{"formula": "trigonal Ga3NAs2", "sg": "P3m1, no. 156", "case": "(10-10) in-plane biaxial strain of +1.2%", "xc": "MS-PBEl", "mean atomic volume [Å^3/atom]": 19.5}
{"formula": "tetragonal ZrPd2Cu", "sg": "I4/mmm, no. 139", "xc": "r²SCAN", "phonon-induced electrical resistivity parallel to the basal plane at room temperature [uOhm cm]": 11.05, "phonon contribution to the c-axis resistivity at room temperature [uOhm cm]": 11.07, "EPC constant λ": 0.190, "mean free path le of conduction electrons at room temperature [nm]": 13.26}
{"formula": "rhombohedral HfTiN2", "sg": "R-3m, no. 166", "xc": "HISS", "density of states N(E) averaged over approximately EF ± 0.4 eV [states/eV per atom]": 0.303}
{"formula": "V4ZnInN2", "sg": "P-6m2", "xc": "LDA", "density of states N(E) averaged over approximately EF ± 0.2 eV [states/eV per atom]": 0.731}
{"formula": "rhombohedral BaSbO3", "sg": "R-3, no. 148", "xc": "MACE-MPA-0 (machine-learned potential)", "incompressibility [GPa]": 113}
{"formula": "Mg4HgO5", "sg": "C2/m", "xc": "r²SCAN", "mean atomic volume [Å^3/atom]": 10.4}
{"formula": "rhombohedral Sc2PbSnO6", "sg": "R3, no. 146", "xc": "HSE06+BSE", "index of refraction n at a wavelength of 589 nm accounting for electron-hole attraction": 2.334}
{"formula": "NaCl-type cadmium monosulfide", "case": "ε_biax = +2% in the (001) plane, all other strains zero", "xc": "r²SCAN", "average nearest-neighbour interatomic distance [Å]": 2.730, "minimum first-shell coordination distance d_min of S [Å]": 2.730, "longest S–neighbour distance in the first coordination sphere [Å]": 2.784}
{"formula": "BaSr2Cu", "sg": "P4mm", "xc": "MS2", "remark": "doubtful", "mean Fermi velocity ⟨vF⟩ [10⁵ m/s]": 2.665}
{"formula": "cubic Ni2AgSb", "sg": "Fm-3m, no. 225", "xc": "BEEF-vdW", "remark": "without LO-TO splitting", "highest optical phonon frequency at Γ [1/cm]": 179}
{"formula": "cubic Ta3Si", "sg": "Pm-3m, no. 221", "xc": "HSE", "density of states N(E) averaged over approximately EF ± 0.2 eV [states/eV per atom]": 0.652, "mean Fermi velocity ⟨vF⟩ [10⁵ m/s]": 4.127}
{"formula": "trigonal elemental selenium", "sg": "P3121, no. 152", "case": "+0.75% uniaxial deformation along [1-100]", "xc": "optB88-vdW", "remark": "doubtful: it relaxed to a cell whose proportions differ from the given one's by over 8%", "lowest q = 0 optical phonon frequency ν_opt (minus sign if imaginary) [1/cm]": 114.1}
{"formula": "hexagonal LaGdCo6B4", "sg": "P6/mmm, no. 191", "xc": "HSE", "total magnetic moment per atom [μB/atom]": 0.79}
{"formula": "TiRhCu2", "sg": "P4/mmm", "xc": "SCAN", "density of states N(E) averaged over approximately EF ± 0.2 eV [states/eV per atom]": 0.879, "mean Fermi velocity ⟨vF⟩ [10⁵ m/s]": 2.512}
{"formula": "tetragonal RhPd5", "sg": "P4/mmm, no. 123", "case": "(100) in-plane biaxial strain of -3%", "xc": "rev-vdW-DF2", "theoretical electronic band gap [eV]": 0.00}
{"formula": "rhombohedral KBrCl2", "sg": "R-3m, no. 166", "case": "at the lattice parameters of RbBrCl2", "xc": "PET-MAD-S 1.6 (machine-learned potential)", "remark": "without LO-TO splitting", "highest optical phonon frequency at Γ [1/cm]": 260}
{"formula": "orthorhombic Ba2Zn4AlGaGe2", "sg": "Amm2, no. 38", "xc": "PET-MAD-S 1.6 (machine-learned potential)", "mean atomic volume [Å^3/atom]": 21.7}
{"formula": "HfZrSnS6", "sg": "P312", "case": "on the lattice of HfZrSnSe6", "xc": "HSE12s", "theoretical direct gap Eg,dir [eV]": 1.618}
{"formula": "tetragonal LaLu2Ga2", "sg": "I4/mmm, no. 139", "xc": "PBEsol+SOC", "theoretical electronic band gap [eV]": 0.00}
{"formula": "monoclinic MgZnHg4Se4Te2", "sg": "Cm, no. 8", "xc": "HSE", "theoretical electronic band gap [eV]": 0.71}
{"formula": "rhombohedral Pb4CdSTe4", "sg": "R-3m, no. 166", "xc": "HSE", "length of lattice vector a [Å]": 4.468, "lattice parameter c [Å]": 54.62, "ρ [g/cm3]": 7.827, "average nearest-neighbour interatomic distance [Å]": 3.117, "minimum first-shell coordination distance d_min of S [Å]": 3.030, "longest S–neighbour distance in the first coordination sphere [Å]": 3.030}
{"formula": "hexagonal Tm2In", "sg": "P63/mmc, no. 194", "case": "at a pressure of 4 GPa", "xc": "r²SCAN", "mean atomic volume [Å^3/atom]": 26.1, "lab value": "Tm2In (P63/mmc) at ambient pressure: volume 26.58 Å³/atom (diffraction)"}
{"formula": "orthorhombic CoTeI", "sg": "Pmmn, no. 59", "xc": "r²SCAN+rVV10", "length of lattice vector a [Å]": 3.772, "unit-cell edge length b [Å]": 5.054, "lattice parameter c [Å]": 8.270, "ρ [g/cm3]": 6.604, "average nearest-neighbour interatomic distance [Å]": 2.549, "minimum first-shell coordination distance d_min of I [Å]": 2.590}
{"formula": "rhombohedral YTlSe2", "sg": "R-3m, no. 166", "xc": "HISS", "theoretical direct gap Eg,dir [eV]": 2.881}
{"formula": "tetragonal BaFe2C2", "sg": "I4/mmm, no. 139", "xc": "MACE-MPA-0 (machine-learned potential)", "formation energy from the elements [eV per atom]": -0.06}
{"formula": "trigonal FrLi3S2", "sg": "P-3m1, no. 164", "xc": "PET-MAD-S 1.6 (machine-learned potential)", "C44 [GPa]": 4.94, "Poisson's ratio (Voigt–Reuss–Hill average)": 0.310, "polycrystalline longitudinal sound velocity [km/s]": 2.093, "transverse acoustic velocity vT in polycrystalline form [km/s]": 1.099, "ΘD (elastic) [K]": 113.6}
{"formula": "monoclinic Y4ScInN6", "sg": "Pm, no. 6", "xc": "PET-MAD-S 1.6 (machine-learned potential)", "mean atomic volume [Å^3/atom]": 13.9}
{"formula": "trigonal CuAsS", "sg": "P-3m1, no. 164", "case": "ε_biax = -2.4% in the (10-10) plane, all other strains zero", "xc": "GGA-PBEsol", "remark": "without LO-TO splitting", "highest optical phonon frequency at Γ [1/cm]": 384}
{"formula": "CdGa2O4", "sg": "P-42m", "case": "+1.2% biaxial strain in the (001) plane", "xc": "LDA", "theoretical direct gap Eg,dir [eV]": 1.364, "lab value": "unstrained CdGa2O4 (Fd-3m): band gap 3.5 eV (powder, diffuse reflectance)"}
{"formula": "monoclinic Y3In3Bi2O14", "sg": "C2, no. 5", "xc": "r²SCAN", "average distance between Y and its 7 nearest neighbours [Å]": 2.365, "average distance between In and its 7 nearest neighbours [Å]": 2.320}
{"formula": "monoclinic K2Li4LaAcAs4", "sg": "C2/m, no. 12", "xc": "HSE", "mean atomic volume [Å^3/atom]": 25.3}
{"formula": "trigonal CoAu2AgIn", "sg": "P3m1, no. 156", "xc": "HSE", "theoretical electronic band gap [eV]": 0.00}